## tetragonal bismuth oxyselenide (Bi2O2Se) (space group I4/mmm)
PBEsol results
lattice thermal conductivity (κxx + κyy + κzz)/3 at 300 K: 2.644 W/m·K
κ_lat ⊥ c at 300 K: 3.189 W/m·K
lattice contribution to the c-axis thermal conductivity at 300 K: 1.553 W/m·K
orientation-averaged phonon thermal conductivity at 300 K for isotopically pure material: 2.661 W/m·K
lab value: thermal conductivity 1 W/(m K) (polycrystal, 295 K, measured total), thermal conductivity 1.74 W/(m K) (single crystal, in the basal plane, 300 K, frequency-domain thermoreflectance), thermal conductivity 0.92 W/(m K) (single crystal, along c, 300 K, frequency-domain thermoreflectance)

## cherepanovite (rhodium monoarsenide)
HISS+SOC results
average volume per atom: 15.1 Å³/atom
lab value: volume 15.09 Å³/atom (diffraction)

## rhombohedral Rh4As4SeS3 (space group R3)
LDA results
remark: doubtful: it includes the strain energy of another functional's geometry
alloy formation enthalpy from the P213 parent compounds RhAsS and RhAsSe: 9.513 meV atom⁻¹

## hexagonal Ti3Ta2N5 (space group P-6m2), constrained to the Ta2W3N5 lattice
r²SCAN results
calculated energy band gap: 0.00 eV